crystal & space group & system & experiment & functional & remark & result \\
\hline
diamond (carbon) & - & at 9 GPa & C (diamond, Fd-3m) at ambient pressure: smallest direct gap 7.3 eV (298 K) & HSE06@PBE & - & calculated smallest valence-to-conduction band gap at the same k-point 6.987 eV \\
ordered AlP0.4As0.6 & R3m & - & - & MACE-MPA-0+D3(BJ) (machine-learned potential) & - & bulk modulus B0 93 GPa \\
MgCd3Cu2O6 & P3m1 & - & - & PBEsol & - & density 6.016 g/cm^3; mean nearest-neighbour distance 2.050 Å; lattice constant a 3.542 Å; c lattice constant 14.85 Å; average distance from the Cu site to its 4 nearest neighbors 2.023 Å \\
IrPt2NiSi4 & Pm & - & - & r2SCAN & - & calculated band gap 0.00 eV \\
YHg & Pm-3m & - & - & PBEsol & - & single-crystal elastic constant C44 39.73 GPa; m.p. 1617 K; VRH Poisson's ratio 0.330; longitudinal wave velocity of the polycrystalline aggregate 3.392 km/s; transverse acoustic velocity vT in polycrystalline form 1.708 km/s; elastic Debye temperature θD 196.0 K \\
CdMnTe2 & Cm & under uniaxial strain of +2.4% in the [010] direction & - & PBEsol & - & maximum site-projected spin moment 4.121 μB; E_strain 2.082 meV atom⁻¹; stress along the uniaxial loading direction (positive for tension) 0.891 GPa \\
ReAg2Cl6 & R-3 & -2.4% biaxial (0001) strain at constant perpendicular cell length & - & rev-vdW-DF2 & - & maximum site-projected spin moment 2.242 μB; E_strain 6.832 meV atom⁻¹; average in-plane stress (tensile positive) -1.832 GPa \\
beta-CrPO4 & Cmcm & - & CrPO4 (Imma): volume 11.74 Å³/atom (diffraction) & MACE-MPA-0 (machine-learned potential) & not the ground state & cell volume per atom 10.8 Å³ per atom \\